[r2SCAN meta-GGA] SrCa3Ag4 (P3m1): density = 4.064 g/cm³, mean distance to the nearest neighbour = 2.967 Å, lattice constant a = 4.642 Å, lattice constant c = 14.00 Å, mean distance from the Ag site to its 3 nearest neighbours = 2.681 Å
[GW (G0W0@r²SCAN)] orthorhombic ordered GeSe0.25Te0.75 (Pmc21), biaxial ε∥ = +3%, (001) plane: theoretical band gap = 0.76 eV
[evGW0@r²SCAN] monoclinic C4F4N4SSe3Sn4 (Pm): theoretical smallest direct gap = 4.606 eV
[r2SCAN meta-GGA] tetragonal Al2PbRb2Sn (P4mm), in the Rb2In2PbSn lattice: theoretical band gap = 0.00 eV
[HSE06 hybrid DFT] orthorhombic AgScSe4Zr (Imma): theoretical smallest direct gap = 0.975 eV, hole mass (harmonic mean over directions) = 0.325 m_e
[DFT-LDA] triclinic ScSeTe (P-1): bulk modulus = 53 GPa
[r²SCAN+D3(BJ)] monoclinic C12H6Se6 (C2/c), at 6 GPa (remark: doubtful: two programs disagree under rVV10): lattice constant c = 5.717 Å [experiment: C12H6Se6 (C2/c): a = 24.64, b = 11.077, c = 5.64 Å (single crystal, 295.02 K, single-crystal X-ray diffraction, on the paper's own axes)]
[r2SCAN meta-GGA] tetragonal GeIr2Mo2Si3 (P4mm) (remark: doubtful: a label or description may not fit the structure that was computed): mean distance from the Ir site to its first shell of neighbours = 2.737 Å
[HSE06 hybrid DFT] IrNi4Ag (P3m1): magnetic moment = 0.74 μB/atom
[r2SCAN meta-GGA] tetragonal CoGe2OsY (I-4m2): theoretical band gap = 0.00 eV
[PET-MAD-S 1.6 (machine-learned potential)] rhombohedral Hf2N5NbTi2 (R-3m): lowest optical phonon at the zone centre (negative if imaginary) = 78.92 cm⁻¹
[r2SCAN meta-GGA] Ga2AlAs2Bi (P3m1): formation energy = -0.26 eV/atom
[PET-OMAD-S (machine-learned potential)] TiVGe2 (Pmm2): lowest optical phonon at the zone centre (negative if imaginary) = 91.36 cm⁻¹
[HSE06 hybrid DFT] rhombohedral ordered Cd0.25Hg0.75S (R3m): theoretical smallest direct gap = 0.707 eV
[HSE06 hybrid DFT] epsilon-Ag3Sn (Pmmn), biaxial ε∥ = -2%, (100) plane: density of states within about 0.2 eV of the Fermi level = 0.206 states/eV per atom, energy relative to the unstrained cell = 7.321 meV/atom, mean in-plane stress, positive in tension = -3.053 GPa
[WC] simple cubic Bi: volume = 33.6 Å³/atom [experiment: Bi (R-3m): volume 35.38 Å³/atom (diffraction)]
[PET-OMat-S+D3(BJ) (machine-learned potential)] CdGa2SiAs4 (I-42m) (remark: without LO-TO splitting): highest zone-center phonon = 386 cm-1
[MACE-MPA-0 (machine-learned potential)] orthorhombic Co3FeNi (Pmm2) (remark: not the ground state): shear modulus (Hill average) = 77.01 GPa, Young's modulus (Hill average) = 200.9 GPa, highest zone-centre vibration of the computed cell = 231.9 cm⁻¹, Poisson's ratio (Hill average) = 0.304, longitudinal speed of sound in a polycrystal = 5.624 km/s, transverse speed of sound in a polycrystal = 2.982 km/s
[r²SCAN+rVV10] orthorhombic Cl4Os (Cmmm), biaxial ε∥ = +2%, (001) plane: theoretical band gap = 1.06 eV
[HSE06 hybrid DFT] cubic Fe7InN2 (Fm-3m), biaxial ε∥ = +1.5%, (001) plane: theoretical band gap = 0.00 eV
[HSE06 hybrid DFT] monoclinic BaBr6Te (C2/m): theoretical smallest direct gap = 1.771 eV
[rigid-ion Morse (force field)] monoclinic Ge5O12Si (Cm), at 3 GPa: volume = 13.5 Å³/atom
[r2SCAN meta-GGA] rhombohedral CaGa3Ni4 (R-3m): formation energy = -0.34 eV/atom
[N12] Li4UO5 (I4/m): lowest optical phonon at the zone centre (negative if imaginary) = 178.0 cm⁻¹, mean electronic relative permittivity = 4.226, long-wavelength refractive index (mean over directions) = 2.056, birefringence (extraordinary less ordinary index) = 0.081